First-principles data

Calculations on La2YLuO6 (P3m1, no. 156) with DFT (PBE) yield a ΔE_f of -3.46 eV per atom. Calculations on Ni (Fd-3m) with PET-OMat-S (machine-learned potential) yield a volume per atom of 11.3 Å³/atom. Measurements on Ni (Fm-3m) find a volume of 10.94 Å³/atom (293 K, diffraction). With MACE-MPA-0 (machine-learned potential), we obtain for BaSrGe2O6 (P4/mmm, no. 123) a C44 of 140.3 GPa, a Hill-averaged Poisson ratio of 0.221, a speed of sound (longitudinal, polycrystalline) of 6.857 km s⁻¹, a transverse sound velocity v_t of the polycrystalline aggregate of 4.106 km s⁻¹ and an elastic Debye temperature θ_D of 590.6 K. With DFT (PBE), we obtain for PdPtSi2 (P21/m, no. 11) a DOS near E_F (about ±0.2 eV) of 0.266 states/eV per atom.